Computed values

formula; symmetry; case; theory; remark; result; experiment
nickel disilicide; -; (375) facet, structure: fluorite (C1), reconstruction: none, vicinal to: (111), terrace termination: full Si-Ni-Si layer, edge termination: third lowest in PBEsol energy at mid-range μ, least coordinated atom: Ni (CN 4), Si deficiency relative to bulk and terraces: 1 per period; RPBE on rescaled PBEsol geometries; not checked against measurements; vacuum work function 4.45 eV; -
copper; Fm-3m, #225; brittle cleavage along a (111) sheet of Bi solutes occupying Cu lattice sites, Bi coverage 2.01 atoms nm⁻² or 1 per 9 primitive 1×1 cells, no net cell charge, cleavage through a 2.06 Å interlayer gap, Bi on the relaxed free surface after separation; r2SCAN; -; vacuum work function (of the face with Bi) 4.46 eV; -
scandium; P63/mmc, #194; (11-20) facet, 16.7 Å slab model cut between planes separated by 1.67 Å, atomic positions optimized in a (1×1) cell; r2SCAN; a lower, probably false magnetic state was set aside; vacuum work function 3.22 eV; Sc (phase not stated): work function 3.5 eV (polycrystal, preferred literature value)
TiN; Fm-3m; (7 11 9) surface, unreconstructed, vicinal to Ti-ended (111), second lowest-energy edge termination in PBEsol at midway chemical potentials, whose least coordinated atom is Ti with 2 neighbours, stoichiometric; r²SCAN+rVV10 on rescaled PBEsol geometries; "not checked against measurements; run without spin, though a magnetic state lies lower"; vacuum work function 4.27 eV; -
Al(111) with Pb in a quarter of its top layer; -; -; RPBE; the added element's arrangement is assumed; vacuum work function 3.54 eV; -
zirconium diboride; P6/mmm, #191; (11-20) facet, AlB2-type, stepped cut, slab 15.8 Å, a × b = 5.49 × 7.10 Å; r2SCAN; -; "vacuum work function (the lower of its 2 distinct values) 2.86 eV; vacuum work function (the higher of its 2 distinct values) 3.77 eV"; -
PdSi; Pnma; (100) surface, MnP-type structure, axes b < a < c, 16.7 Å slab, a corrugated cut whose sides interlock by 0.03 Å, with Pd outermost on both sides, reconstructed in a cell of 6.13 × 6.91 Å; r2SCAN; -; vacuum work function 4.93 eV; -
IrSi; Pnma; (010) surface, MnP-type structure, axes b < a < c, 16.3 Å slab, relaxed in the 1×1 cell, cut between atomic planes 1.63 Å apart, with Ir and Si outermost on both sides; r2SCAN; r2SCAN probably overstates the clean faces' magnetism; vacuum work function 4.95 eV; IrSi (Pnma): work function 5.08 eV (photoemission in UHV)